compound & space group & system & theory & remark & volume [A^3/atom] & experiment \\
\hline
Ta3WAl12 & Immm & +2% biaxial strain in the (001) plane & SevenNet-l3i5 (machine-learned potential) & - & 16 & - \\
SnPu3 & P4mm & biaxially strained by +0.5% in the (100) plane & MACE-MPA-0 (machine-learned potential) & - & 26 & - \\
V5Ge3 & P6_3/mcm & -2% axial strain in the [1-100] direction & r2SCAN & doubtful & 14 & unstrained V5Ge3 (P63/mcm): volume 14.23 Å³/atom (diffraction) \\
NiCs2F5 & P4/mmm & - & r²SCAN+rVV10 & - & 20 & - \\
La6PAs5 & C2/m & - & BEEF-vdW & - & 30 & - \\
LiZrPdTl & P-43m & - & MACE-MPA-0 (machine-learned potential) & - & 18 & - \\
Co2AuSn4 & R-3m & at 2.5 GPa & PBEsol & - & 19 & - \\
fluorite-type cobalt disilicide & - & - & LDA & - & 12 & volume 12.87 Å³/atom (diffraction) \\
RuMnLaP2 & F222 & - & PBEsol & - & 16 & - \\
Cu3SnO4 & Pmm2 & - & PBEsol & - & 12 & - \\
GaNi2Ti & P4/mmm & biaxially strained by -1.6% in the (001) plane & MS1 & - & 12 & unstrained GaNi2Ti (Fm-3m): volume 12.71 Å³/atom (diffraction) \\
HgPb2O2Cl2 & C2/m & biaxially strained by -1.2% in the (010) plane & LDA & - & 20 & - \\
K2CaSe2 & P-3m1 & biaxially strained by +0.8% in the (10-10) plane & PET-OMat-S (machine-learned potential) & - & 33 & - \\
AuPt3Zr2Hf2 & Pmm2 & - & r2SCAN & - & 19 & - \\
PdNb & P4/mmm & - & r2SCAN & - & 16 & - \\
Zn3Au2Sc2 & C2/m & - & r2SCAN & - & 18 & - \\